Calculated properties

According to GGA-PBE, MnSe (manganese selenide) (R-3m, no. 166) has a magnetic moment of 0.00 μB/atom. At the PET-OMat-S (machine-learned potential) level, ordered Si₀.₅Sn₀.₅ (Fm-3m, no. 225) shows an elastic Debye temperature of 214.2 K. At the PW91 level, PbCdF4 (P4/mmm) (+3% uniaxial strain along [110]) shows a calculated band gap of 2.86 eV. At the GGA-PBEsol level, Li₈HfO₆ (lithium hafnium oxide) (R-3, no. 148) (+2.4% biaxial strain in the (0001) plane) shows a strain normal to the (0001) plane of -1.414 %. At the r²SCAN level, ordered Ge₀.₇₅Sn₀.₂₅Te (P4/mmm, no. 123) shows a density of 6.259 g/cm³, a mean distance to the nearest neighbour of 2.981 Å, a lattice constant a of 4.303 Å, a lattice constant c of 12.14 Å and a mean distance from the Ge site to its 6 nearest neighbours of 3.030 Å. At the GGA-PBE level, SnSi₂CGe₂ (Imm2, no. 44) (+1.2% biaxial strain in the (010) plane) shows a density of states within about 0.2 eV of the Fermi level of 0.019 states/eV per atom, an energy relative to the unstrained cell of 3.102 meV/atom and a mean in-plane stress, positive in tension of 2.163 GPa. According to PET-OMAD-S (machine-learned potential), CsSnClI₂ (Pmmm, no. 47) has a formation energy of -1.18 eV/atom. At the GGA-PBEsol level, MgZn7O8 (P3m1) (-3% biaxial strain in the (0001) plane) shows an electron effective mass of 0.16 m_e. At the PET-MAD-S 1.6 (machine-learned potential) level, SbGaAs₂ (P-4m2, no. 115) (remark: without LO-TO splitting) shows a highest zone-center phonon of 212 cm-1. At the PET-MAD-S 1.6 (machine-learned potential) level, ordered PbS₀.₅Se₀.₅ (P4/mmm, no. 123) shows a volume of 28.2 Å³/atom. At the GGA-PBEsol level, intermetallic MoNi₂Sn (Fm-3m, no. 225) shows a volume of 13.9 Å³/atom. According to PBE+D3(BJ), Sb2SSeI2 (Pmn21) (+5.4% shear strain between [100] and [001]) has an electron effective mass of 0.33 m_e. At the PET-MAD-S 1.6 (machine-learned potential) level, CaGa2Sb2 (R-3m) shows a shear modulus (Hill average) of 25.51 GPa, a Young's modulus (Hill average) of 64.64 GPa, an elastic constant C11 of 90.72 GPa, an elastic constant C12 of 25.00 GPa, an elastic constant C13 of 31.87 GPa and an elastic constant C33 of 61.35 GPa. At the GGA-PBEsol level, InTlTe (indium thallium telluride) (Pnma, no. 62) (on the lattice of AgTlTe) shows a mean distance to the nearest neighbour of 2.828 Å and a mean distance from the In site to its 4 nearest neighbours of 2.879 Å. According to r²SCAN, TaWS2Se2 (P3m1) (+1.5% biaxial strain in the (0001) plane, other dimensions held) (remark: doubtful: the average over energy may be far from the value at the Fermi level itself, and can even change the other way) has a density of states within about 0.2 eV of the Fermi level of 0.428 states/eV per atom. According to MACE-MPA-0 (machine-learned potential), Nb₅O₁₂ (niobium oxide) (C2, no. 5) (+1.6% biaxial strain in the (100) plane) (remark: doubtful: it relaxed to a cell whose proportions differ from the given one's by over 8%) has a volume of 17.3 Å³/atom. According to GGA-PBE, Ga₃PAs₂ (Cm, no. 8) (+2.4% uniaxial strain along [001]) has a volume of 23.0 Å³/atom. According to GGA-PBEsol, intermetallic ZrTa (P-3m1, no. 164) has a density of 11.39 g/cm³, a mean distance to the nearest neighbour of 2.949 Å, a lattice constant a of 2.949 Å, a lattice constant c of 10.54 Å and a mean distance from the Ta site to its 12 nearest neighbours of 3.011 Å. According to GGA-PBEsol, intermetallic Co₁₁Pd₃ (P3m1, no. 156) (+2.4% biaxial strain in the (0001) plane) has a volume of 11.9 Å³/atom. Experiment gives CuGaO2 (R-3m) at ambient pressure a density of 6.034 g/cm³ (X-ray). At the r2SCAN+D3(BJ) level, CuGaO₂ (copper gallium oxide) (I4mm, no. 107) (at 8 GPa) shows a lattice constant a of 3.850 Å, a lattice constant c of 6.132 Å, a density of 6.038 g/cm³, a mean distance to the nearest neighbour of 1.950 Å, a shortest distance from Cu to its first shell of neighbours of 1.941 Å and a longest distance from Cu to its first shell of neighbours of 1.941 Å. According to r²SCAN, AgInI₂ (silver indium iodide) (I4/mcm, no. 140) has a volume of 33.9 Å³/atom. According to rev-vdW-DF2, FeS (P63/mmc) has a density of states within about 0.2 eV of the Fermi level of 1.008 states/eV per atom and a mean Fermi velocity of 2.657 10⁵ m/s. At the GGA-PBEsol level, Mg₂Co₃Cu₃C₂ (magnesium cobalt copper carbide) (P-4m2, no. 115) (on the lattice of Mg2Co3Pt3C2) shows a density of states within about 0.2 eV of the Fermi level of 0.690 states/eV per atom, a spin polarisation near the Fermi level of -1.76 % and a largest spin moment on one atom of 0.645 μB. As measured, SnO2 (Pbcn) has a band gap of 3.74 eV (film, optical transmission). At the HSE03 level, scrutinyite-type SnO₂ (-2.25% uniaxial strain along [100]) shows a calculated smallest direct gap of 2.871 eV.